r²SCAN predicts that the (001) surface of Hf2ZrC3 (Immm) (4.9 Å film) (remark: doubtful: it includes the strain energy of another functional's geometry) has a surface energy per unit area of 4.04 J/m^2. rev-vdW-DF2 gives a (010)-oriented film of ordered Ta$_{0.25}$Nb$_{0.75}$Ru (around 12 Å in thickness, indices relative to the ordered structure's axes, outermost Nb exchanged for Ti) an electron work function of 3.88 eV. GGA-PBEsol gives substitutional Cu on the Ni site (CuNi) in tetragonal YNi$_2$Si$_2$ (I4/mmm) (doped with 10% copper) an electronic DOS in a window of about ±0.4 eV centered on the Fermi energy of 0.549 states/eV per atom. GGA-PBE gives the (100) surface of TiCu (Pnma) (10.4 Å film) a mean nearest-neighbor separation of 2.530 Å, a film thickness measured between the outermost atomic centers of 9.319 Å and a smallest interatomic separation of 2.502 Å. When Mg2SiO4 (forsterite, olivine, Pnma) is measured, the band gap is 8.8 eV (approximate). vdW-DF-C09 gives cubic Mg$_2$SiO$_4$ (magnesium orthosilicate) (Fd$\bar{3}$m) a computed maximum bandgap in the neighbourhood of the Fermi energy of 4.926 eV and a computed HOMO-LUMO gap of 4.926 eV. Measurements on RbI (Fm-3m) find an electron affinity of 1.2 eV. PBE+D4 gives a (110)-oriented surface of B2 rubidium iodide (film 15.4 angstroms in thickness) an E$_{vac}$ − E$_{CBM}$ of 1.69 eV. GGA-PBE predicts that the (010) surface of AlGa3N4 (Cm) (6.4 Å film) has an E$_{vac}$ − E$_{CBM}$ of 3.92 eV. GGA-PBE gives the (101) surface of LaMn2Ge2 (I4/mmm) (3.8 Å film) a surface energy per unit area of 1.36 J/m^2. PBE+D3(BJ) predicts that a 2D slab of aluminum trichloride (AlCl3) (C2/m, No. 12) (layer number N = 1) has a formation energy of -1.62 eV per atom. GGA-PBE gives neutral antisite Mg on the Au sublattice (MgAu) in B2 MgAu (periodic cell with 32 atoms) an electronic DOS in a window of about ±0.4 eV centered on the Fermi energy of 0.295 states/eV per atom. In experiments on InN (P63mc), the electron affinity is 5.8 eV (approximate). HSE gives a (11$\bar{2}$0)-oriented surface of InN (indium(III) nitride) (film 9.0 angstroms in thickness) an E$_{vac}$ − E$_{CBM}$ of 4.85 eV. Experiment gives Mg0.5Zn0.5O (alloy) a band gap of 4.5 eV (film). r2SCAN+D4 gives rhombohedral ordered Mg$_{0.5}$Zn$_{0.5}$O (R3m) a computed maximum bandgap in the neighbourhood of the Fermi energy of 2.237 eV and a computed HOMO-LUMO gap of 2.237 eV. GGA-PBE predicts that the (100) surface of AuCu (Pmmn) (8.4 Å film) has an electronic DOS in a window of about ±0.2 eV centered on the Fermi energy of 0.329 states/eV per atom. Experimentally, TiC (Fm-3m) has a bulk modulus of 241 GPa (single crystal, 298 K). PET-OMAD-S (machine-learned potential) gives rock-salt titanium monocarbide a compression modulus of 277 GPa. In experiments on SnSe2O6 (P21/c), the density is 4.68 g/cm³ (β, monoclinic, single crystal, calculated from X-ray cell) and a = 4.784, b = 8.529, c = 6.943 Å (single crystal, single-crystal X-ray diffraction, on the paper's own axes). GGA-PBEsol gives monoclinic SnSe$_2$O$_6$ (P2$_1$/c) a ρ$_{calc}$ of 4.567 g/cm^3, a mean nearest-neighbor separation of 1.761 Å, a unit-cell edge length a of 4.809 Å, a lattice parameter b of 8.598 Å, a lattice constant c of 7.016 Å and a conventional-cell β of 110.9 °. GGA-PBE predicts that a (11$\bar{2}$0)-oriented surface of rhombohedral ordered CdS$_{0.2}$Se$_{0.4}$Te$_{0.4}$ (R3m) (film 6.7 angstroms in thickness) has a VBM depth below vacuum of 5.52 eV.